AM05 run on Sr2IrAuIn4 (Amm2, No. 38), neutral gold-site vacancy, 32 atoms/cell finished: density of states within about 0.4 eV of the Fermi level = 0.506 states/eV per atom
PBEsol run on Y4AlSe2 (P21/m, No. 11) (remark: doubtful: it relaxed to a cell whose proportions differ from the given one's by over 8%) finished: density of states within about 0.4 eV of the Fermi level = 0.682 states/eV per atom
HSE06 run on Cd3Se2Te (0 1 0) (Cc, No. 9), 11.4 Å slab finished: ionization energy = 6.03 eV
MACE-MPA-0 (machine-learned potential) run on Ba5Sb2O2 (C2/m) finished: volume = 35.0 Å³/atom
r2SCAN+rVV10 run on Ca2MgZnBi4 (I-4m2), neutral O interstitial, 32-atom cell, from the pure elements finished: defect formation energy = -3.01 eV
HSE06 run on YIrGe (0 1 0) (Pnma, No. 62), 6.4 Å slab finished: computed band gap = 0.00 eV
r²SCAN run on Cu3SbS4 (Pmn21, No. 31), antimony-site chromium, 1 out of 4 finished: substitution energy = -1.42 eV
r²SCAN run on silver indium telluride (AgInTe2) (I-42d, No. 122), indium-site lead, 1 out of 8 (remark: doubtful) finished: net spin moment of the cell = 0.500 μB, largest spin moment on one atom = 0.065 μB
r²SCAN run on In4Sn (P4/nbm, No. 125) finished: density of states within about 0.2 eV of the Fermi level = 0.462 states/eV per atom
rev-vdW-DF2 run on NbWV2S5Te3 (Pm, No. 6) finished: energy of formation = -0.74 eV/atom
BLYP run on Pb3Hf2SnO9 (P3m1, No. 156), oxygen-site phosphorus (site 2 of 3), 1 out of 18 (remark: doubtful) finished: net spin moment of the cell = 0.208 μB, largest spin moment on one atom = 0.061 μB
vdW-DF run on Mg2LaAs2, (10-11) film, thickness: approx. 10 Å, indexing: ordered cell finished: density of states within about 0.2 eV of the Fermi level = 0.469 states/eV per atom
HSE06 run on LaRuNiGa2 (1 0 0) (P4/nmm, No. 129), 4.3 Å slab (remark: doubtful) finished: work function = 3.04 eV
HSE06+D3 run on ordered In0.5Al0.5Cl3 (C2, No. 5) finished: computed band gap = 5.30 eV
PBEsol run on AuCuAl (Ama2, No. 40), gold-site indium, 1 out of 12 (remark: doubtful) finished: substitution energy = 1.06 eV
vdW-DF3-opt2 run on WPd12 (Im-3), (001) surface, 7.3 Å film (remark: doubtful: it includes the strain energy of another functional's geometry) finished: surface energy = 2.03 J/m2
r²SCAN run on Y6In2CO (Fm-3m, No. 225), neutral oxygen self-interstitial, pure-element reservoirs, 30-atom supercell finished: defect formation energy = -4.07 eV
LDA run on Tl2SeI4 (I4/mmm, No. 139), neutral oxygen in an interstitial position, pure-element reservoirs, 28-atom supercell finished: defect formation energy = -1.13 eV
PBEsol run on DyCo2Ge2 (I4/mmm, No. 139) finished: computed band gap = 0.00 eV
HSEsol run on BaAu2InSn (1 0 0) (I-4m2, No. 119), 6.9 Å slab (remark: doubtful: it includes the strain energy of another functional's geometry) finished: surface energy = 0.79 J/m2
LDA+U run on rhombohedral NdOF (R-3m) finished: net moment = 1.00 μB/atom
r2SCAN+SOC run on ordered Ga0.8Al0.2P0.2Sb0.8 (R3m, No. 160), gallium-site zinc (site 3 of 4), 1 out of 12 finished: density of states within about 0.4 eV of the Fermi level = 0.129 states/eV per atom
r2SCAN+SOC run on CaZnGa3 (I4mm, No. 107) finished: energy of formation = -0.42 eV/atom
HSE06 run on ordered In0.6Ga0.4Te (1 1 0) (I4/mmm, No. 139), 6.1 Å slab (remark: doubtful: it includes the strain energy of another functional's geometry) finished: surface energy = 0.11 J/m2
MGGAC run on NbO2I, sheet finished: ionization energy = 6.37 eV
HSE06 run on silver aluminum selenide (AgAlSe2) (R-3m, No. 166), neutral selenium-site vacancy, 28 atoms/cell finished: computed widest gap near the Fermi level = 1.013 eV, computed gap between filled and empty levels = 1.013 eV; vs measured: undoped AgAlSe2 (I-42d): band gap 2.55 eV
LDA run on Cs2PbBr4 (C2/m), (100) surface, 12.5 Å film (remark: doubtful: it includes the strain energy of another functional's geometry) finished: surface energy = 0.16 J/m2
r2SCAN+rVV10+SOC run on Hf3Pd3Zn2 (P63/mcm), In substituting for Pd, 1 in 12 finished: density of states within about 0.4 eV of the Fermi level = 0.539 states/eV per atom
r²SCAN run on Ga4BAs3Sb2 (11-20) (R3m, No. 160), 8.0 Å slab finished: surface energy = 0.61 J/m2
PBEsol run on WO3 (P4/nmm), Ga substituting for W, 1 in 8 finished: substitution energy = 7.41 eV
SG4 run on MgCd2Zn3Te6 (Pm), Hg substituting for Zn (site 3 of 3), 1 in 12 finished: substitution energy = 0.39 eV
optB88-vdW run on HgGa4P4Se (R3m, No. 160) finished: hole mass (harmonic mean over directions) = 0.239 m_e